Calculated properties

WC predicts that cubic Ba₃InO (space group Pm-3m) has a N(E) within ~0.2 eV of E_F of 0.924 states/eV per atom.

DFT (LDA) predicts that tetragonal VZn₂Al (space group P4/mmm) has a N(E) within ~0.2 eV of E_F of 0.346 states/eV per atom and a ⟨v_F⟩ of 4.292 10⁵ m/s.

GFN1-xTB (tight binding) gives TiO (space group P-62m) a N(E) within ~0.2 eV of E_F of 0.833 states/eV per atom.

DFT-r2SCAN predicts that cubic ScCu₅ (space group F-43m) has a N(E) within ~0.2 eV of E_F of 0.584 states/eV per atom.

optB88-vdW predicts that V2Mo (space group I4/mmm) has a N(E) within ~0.2 eV of E_F of 1.179 states/eV per atom and a ⟨v_F⟩ of 4.037 10⁵ m/s.

HSEsol gives rhombohedral Pt₃Cu₂ (space group R-3m) (remark: doubtful: the average over energy may be far from the value at the Fermi level itself, and can even change the other way) a N(E) within ~0.2 eV of E_F of 0.471 states/eV per atom.

DFT (LDA) predicts that cubic HfCo₂In (space group Fm-3m) has a N(E) within ~0.2 eV of E_F of 0.691 states/eV per atom, a ⟨v_F⟩ of 2.964 10⁵ m/s, an electron spin polarization in an energy window around E_F of 16.12 % and a maximum site-projected spin moment of 0.454 μ_B.

LAK predicts that tetragonal BaCaLa₂Au (space group P4/mmm) has a N(E) within ~0.2 eV of E_F of 1.215 states/eV per atom.

revTPSS gives trigonal BaCaAu₂Bi₂ (space group P-3m1) (on the lattice of BaCaAu2Sb2) a N(E) within ~0.2 eV of E_F of 0.155 states/eV per atom.

DFT (LDA) gives rhombohedral PtCu₃ (space group R-3m) (on the lattice of PtNi3) a N(E) within ~0.2 eV of E_F of 0.323 states/eV per atom and a ⟨v_F⟩ of 8.848 10⁵ m/s.

DFT-r2SCAN predicts that tetragonal Mn₂RuAl₃ (space group P4/mmm) has a N(E) within ~0.2 eV of E_F of 0.393 states/eV per atom, an electron spin polarization in an energy window around E_F of -21.22 % and a maximum site-projected spin moment of 3.197 μ_B.

DFT-PBEsol predicts that Co2CdGe2 (space group P-3m1) has a N(E) within ~0.2 eV of E_F of 0.814 states/eV per atom, a polycrystalline shear modulus in the Voigt-Reuss-Hill approximation of 37.93 GPa, a Young's modulus (Voigt–Reuss–Hill average) of 103.8 GPa, a C11 of 159.6 GPa, a C12 of 85.82 GPa and a C13 of 109.0 GPa.

DFT-PBEsol gives trigonal SnSi₂Ge₃ (space group P3m1) (-1.5% biaxial strain in the (0001) plane, other dimensions held) a N(E) within ~0.2 eV of E_F of 0.119 states/eV per atom, an energy relative to the unstrained structure of 5.994 meV per atom and a mean biaxial stress (tension positive) of -2.622 GPa.

r2SCAN+rVV10 predicts that CaCu3B (space group P4mm) has a N(E) within ~0.2 eV of E_F of 0.255 states/eV per atom.

DFT (LDA) gives tetragonal ScCoFeGe₂ (space group I-4m2) (-2.25% biaxial strain in the (001) plane) a N(E) within ~0.2 eV of E_F of 0.765 states/eV per atom, an energy relative to the unstrained structure of 11.11 meV per atom and a mean biaxial stress (tension positive) of -5.082 GPa.

DFT-HSE06 predicts that TiWNiAl (space group F-43m) has a N(E) within ~0.2 eV of E_F of 1.080 states/eV per atom and a ⟨v_F⟩ of 2.664 10⁵ m/s.

SCAN predicts that tetragonal BaAu₂Sn₂ (space group I4/mmm) (+3% shear strain between [110] and [001]) has a N(E) within ~0.2 eV of E_F of 0.426 states/eV per atom.

r2SCAN+SOC predicts that NbSiAs (space group P4/nmm) has a N(E) within ~0.2 eV of E_F of 0.182 states/eV per atom.

DFT-r2SCAN gives tetragonal WSi (space group P4/nmm) a N(E) within ~0.2 eV of E_F of 0.228 states/eV per atom, a ⟨v_F⟩ of 5.218 10⁵ m/s, a polycrystalline shear modulus in the Voigt-Reuss-Hill approximation of 175.7 GPa, a Young's modulus (Voigt–Reuss–Hill average) of 428.8 GPa, a C11 of 398.9 GPa and a C12 of 172.2 GPa.

vdW-DF3-opt1 predicts that 1T-TiSe₂ (+2.4% uniaxial strain along [1-100]) has a N(E) within ~0.2 eV of E_F of 0.334 states/eV per atom, a ⟨v_F⟩ of 3.632 10⁵ m/s, an energy relative to the unstrained structure of 3.725 meV per atom and a uniaxial stress (tension positive) of 2.491 GPa.

r2SCAN+rVV10 gives rhombohedral LaNiCuGa (space group R3m) (+3% uniaxial strain along [1-100], other dimensions held) a N(E) within ~0.2 eV of E_F of 0.672 states/eV per atom, a ⟨v_F⟩ of 4.020 10⁵ m/s, an energy relative to the unstrained structure of 8.043 meV per atom and a uniaxial stress (tension positive) of 4.406 GPa.

DFT-PBEsol predicts that Mn2Co (space group P-3m1) (remark: doubtful) has a N(E) within ~0.2 eV of E_F of 0.931 states/eV per atom, an electron spin polarization in an energy window around E_F of 57.40 %, a polycrystalline shear modulus in the Voigt-Reuss-Hill approximation of 101.7 GPa, a Young's modulus (Voigt–Reuss–Hill average) of 259.0 GPa, a C11 of 346.3 GPa and a C12 of 126.5 GPa.

HSE12 predicts that trigonal MgYAu₂Cd₂ (space group P-3m1) (+1.5% biaxial strain in the (0001) plane) has a N(E) within ~0.2 eV of E_F of 0.371 states/eV per atom, an energy relative to the unstrained structure of 5.901 meV per atom and a mean biaxial stress (tension positive) of 2.881 GPa.

DFT-PBEsol gives ScZr4Mg (space group Cmmm) a N(E) within ~0.2 eV of E_F of 1.298 states/eV per atom.

LAK gives TiWCu (space group P4/nmm) (+3.6% biaxial strain in the (110) plane) a N(E) within ~0.2 eV of E_F of 0.489 states/eV per atom.

HSE03 predicts that trigonal RbLiZnF₆ (space group P312) (on the lattice of RbLiHgF6) has a N(E) within ~0.2 eV of E_F of 1.101 states/eV per atom.

DFT (LDA) predicts that NbTiN2 (space group Pmc21) has a N(E) within ~0.2 eV of E_F of 0.605 states/eV per atom.

DFT-PBEsol predicts that Ti2WAl (space group Fm-3m) has a N(E) within ~0.2 eV of E_F of 0.697 states/eV per atom, a ⟨v_F⟩ of 3.178 10⁵ m/s, a free-carrier plasma energy averaged over all directions of 3.571 eV and a (ρλ)_avg over directions of 12.06 10⁻¹⁶ Ω m².

LDA+SOC predicts that TaCu2 (space group I4/mmm) has a N(E) within ~0.2 eV of E_F of 0.806 states/eV per atom and a ⟨v_F⟩ of 5.295 10⁵ m/s.

DFT-PBEsol gives orthorhombic SrCaRh₄Sn₄ (space group Cmmm) a N(E) within ~0.2 eV of E_F of 0.400 states/eV per atom.

Measurements on ScCo2Sn (Fm-3m) at ambient pressure find an ordered moment of 0.55 μB (for Co, magnetization at 5 K). DFT-r2SCAN gives cubic ScCo₂Sn (space group Fm-3m) (at 15 GPa) a N(E) within ~0.2 eV of E_F of 0.320 states/eV per atom, a ⟨v_F⟩ of 4.955 10⁵ m/s, an electron spin polarization in an energy window around E_F of 66.50 % and a maximum site-projected spin moment of 0.781 μ_B.

DFT-PBEsol gives tetragonal NbRh₂Hg (space group I4/mmm) (+2% biaxial strain in the (001) plane) a N(E) within ~0.2 eV of E_F of 0.423 states/eV per atom, a ⟨v_F⟩ of 5.251 10⁵ m/s, an energy relative to the unstrained structure of 8.525 meV per atom and a mean biaxial stress (tension positive) of 4.155 GPa.